Calculated properties

WMoSe4 (P-3m1), +3% biaxial strain in the (0001) plane by PBE0@PBE → computed energy gap 1.78 eV; vs experimental value: Mo0.5W0.5Se2 (monolayer, P63/mmc): optical gap 1.57 eV (monolayer, 300 K, photoluminescence)
Heusler VFe$_{2}$Al by SevenNet-l3i5 (machine-learned potential) → longitudinal wave speed c$_{L}$ in a polycrystal 6.519 km s⁻¹, v$_{t}$ (polycrystal) 2.834 km s⁻¹, Debye temperature from elastic wave velocities 420.7 K
layered Li$_{2}$MnO$_{3}$ (C2/m, no. 12), uniaxial [100] strain of +1.5% by RPBE (remark: not the ground state) → maximum local spin moment 2.666 μB; vs experimental value: Li2MnO3 (C2/m): ordered moment 2.29 μB (for Mn, roughly, at 10 K, by neutron diffraction, on a single crystal)
InCu$_{3}$S$_{3}$ (R-3, no. 148) by MACE-MPA-0 (machine-learned potential) → atomic volume 18.1 Å^3/atom
marcasite-type ruthenium diarsenide, (001) biaxial strain, ε = +0.8% by MACE-MPA-0 (machine-learned potential) → strain energy 2.765 meV per atom, ⟨σ$_{∥}$⟩ (tension positive) 3.160 GPa
PtNi$_{3}$Al$_{4}$ (P4/mmm, no. 123), +5.4% shear, axes [001] and [110] by r2SCAN → avg. NN distance r$_{NN}$ 2.443 Å, minimum distance from Pt to its nearest neighbors 2.575 Å, longest Pt bond length in the first coordination shell 3.126 Å
SnC$_{3}$O$_{8}$ (C2, no. 5) by WC (remark: doubtful) → directionally averaged hole effective mass (harmonic mean) 3.606 m₀
K$_{2}$CoTiO$_{4}$ (Pmm2, no. 25), P = 8 GPa by PBEsol → atomic volume 11.1 Å^3/atom
AgGaSeTe (P4/mmm) by LDA → computed energy gap 0.00 eV
ordered Sc$_{0.5}$In$_{0.5}$N (R-3m, no. 166), uniaxial [1-100] strain of -1.2% by PBE → computed energy gap 1.77 eV
Al2PAs (R-3m), +2% biaxial strain in the (0001) plane by GFN1-xTB (tight binding) → strain energy 5.534 meV per atom, ⟨σ$_{∥}$⟩ (tension positive) 2.607 GPa
Ni2Ge (Pnma), +0.5% biaxial strain in the (100) plane by PET-MAD-S 1.6 (machine-learned potential) → strain energy 0.409 meV per atom, ⟨σ$_{∥}$⟩ (tension positive) 1.171 GPa